compound & symmetry & case & method & remark & result & experiment \\
\hline
Ti2BiAs & R-3m & - & HSE06 & - & mean atomic volume 19.8 Å^3/atom & - \\
TiRhCoTl & F-43m & - & PBEsol & - & elastic stiffness coefficient c12 163.4 GPa; elastic stiffness coefficient c44 66.04 GPa; largest atomic spin magnetic moment 0.926 Bohr magnetons; Poisson's ratio (Voigt–Reuss–Hill average) 0.386; longitudinal acoustic velocity (polycrystalline average) 4.553 km/s; shear sound speed (polycrystalline) 1.962 km/s & - \\
MnFe3PdCo5 & Pmm2 & - & PBEsol & doubtful & E_form 0.07 eV/atom & - \\
CO2 & P42/mnm & at p = 1.5 GPa & LDA & without LO-TO splitting & ω_max(Γ) 2391 cm^-1 & CO2 (alpha-CO2 (cubic), Pa-3): highest zone-centre phonon 2344 cm⁻¹ (film, 65 K, infrared transmission spectroscopy) \\
Mg5Zn3 & Cmmm & - & r2SCAN & - & calculated density 3.559 g/cc; mean NN distance 2.839 angstrom; lattice parameter a 7.292 angstrom; b-axis length 9.084 angstrom; unit-cell parameter c 4.474 angstrom; mean distance between the Zn site and its first-shell neighbors 2.905 angstrom & - \\
HfTiCoIn & P4mm & uniaxial strain ε = +2% along [110] & PBEsol & - & mean atomic volume 16.8 Å^3/atom & - \\
LiGaSnSe4 & Aem2 & - & r2SCAN & - & electron effective mass m* 0.23 mₑ & - \\
Pt6Cu3AlIn2 & C2/m & - & r2SCAN & - & mean density of states in a window of roughly ±0.4 eV centred on EF 0.243 states/eV per atom; polycrystalline shear modulus in the Voigt-Reuss-Hill approximation 67.06 GPa; Young's modulus (Voigt–Reuss–Hill average) 180.7 GPa; Poisson's ratio (Voigt–Reuss–Hill average) 0.347; longitudinal acoustic velocity (polycrystalline average) 4.365 km/s; shear sound speed (polycrystalline) 2.111 km/s & - \\
NiCu5 & Cmmm & - & HSE06 & - & mean density of states in a window of roughly ±0.2 eV centred on EF 0.241 states/eV per atom & - \\
Sn2Si5C6Ge & R3m & at p = 2.5 GPa & SG4 & - & calculated band-gap energy 0.00 eV & - \\
NbSn3S2Se6 & P2/m & uniaxial strain ε = -1.5% along [001] & r²SCAN+rVV10 & - & mean atomic volume 24.8 Å^3/atom & - \\
W2Ru2Cu3Ni & Cm & - & MACE-MPA-0 (machine-learned potential) & - & E_form 0.19 eV/atom & - \\
Cs2MoI3Br3 & P-3m1 & - & r2SCAN & - & lattice parameter a 7.912 angstrom; unit-cell parameter c 13.08 angstrom; calculated density 4.600 g/cc; mean NN distance 2.936 angstrom; minimum first-shell distance around I 2.768 angstrom; distance from iodine to the furthest atom in its first coordination sphere 2.768 angstrom & - \\
NaCa3Ta2O9 & P-3m1 & - & MACE-MPA-0 (machine-learned potential) & - & lowest optical phonon frequency at Γ (imaginary shown as negative) -205.8 cm^-1 & - \\
GeSnO2Br2 & P4mm & - & rev-vdW-DF2 & - & mean atomic volume 18.5 Å^3/atom & - \\
Sr2Ca2SiGe & Imma & - & r2SCAN & doubtful: it includes the strain energy of another functional's geometry & E_form -0.58 eV/atom & - \\
ScCuOS & R-3m & - & SevenNet-0 (machine-learned potential) & - & mean atomic volume 13.9 Å^3/atom & - \\
La2AgAuO4 & P-1 & uniaxial strain ε = -1% along [010] & SCAN & - & electron effective mass m* 0.61 mₑ & - \\
Cd3SnS2Se2 & Pmm2 & - & MACE-MPA-0 (machine-learned potential) & - & lowest optical phonon frequency at Γ (imaginary shown as negative) -45.56 cm^-1 & - \\
Pd2Pt2Ni3 & Cmmm & - & PBEsol & - & mean atomic volume 13.4 Å^3/atom & - \\
TlErS2 & P63/mmc & - & PBEsol & - & net magnetization 0.73 μ_B/atom & - \\
Nb4WMo3 & I4/mmm & I4/mmm order with 50% unlike pairs & PBEsol & - & E_form -0.11 eV/atom & - \\
Na2HgSnS2Te2 & Fmm2 & - & HSE06 & - & calculated direct band gap 0.970 eV & - \\
NbMoWPt2Si6 & P1 & P1-ordered, unlike-pair fraction 100% & HSEsol & - & calculated band-gap energy 0.00 eV & - \\
CsAg2OCl & P4/mmm & - & PBEsol & - & mean atomic volume 23.5 Å^3/atom & - \\
Zr4N & Pm-3m & - & HSE06 & - & mean density of states in a window of roughly ±0.2 eV centred on EF 0.695 states/eV per atom & - \\
Bi2Se3 & C2/m & - & r²SCAN+D3(BJ) & - & mean atomic volume 28.8 Å^3/atom & Bi2Se3 (R-3m): volume 28.38 Å³/atom (diffraction) \\
FeRh4ZnPb2 & P4/mmm & - & LDA & - & mean density of states in a window of roughly ±0.2 eV centred on EF 0.748 states/eV per atom; spin polarisation in the vicinity of the Fermi level -63.26 %; largest atomic spin magnetic moment 3.112 Bohr magnetons & - \\
double perovskite Sr2AlTaO6 & Fm-3m & biaxial ε∥ = +1.5%, (110) plane & r²SCAN0 & - & calculated direct band gap 6.085 eV; median optical excitation energy 12.22 eV & - \\
Ti3TaSn2 & P-3m1 & - & PET-OMAD-S (machine-learned potential) & without LO-TO splitting & ω_max(Γ) 280 cm^-1 & - \\
Mg4SiGe3P2As6 & P1 & - & PBEsol & - & direction-averaged hole mass mh (harmonic mean) 0.201 mₑ & - \\
VNi & Amm2 & - & SevenNet-0 (machine-learned potential) & - & total energy with respect to the CsCl structure type -118.6 meV per atom & - \\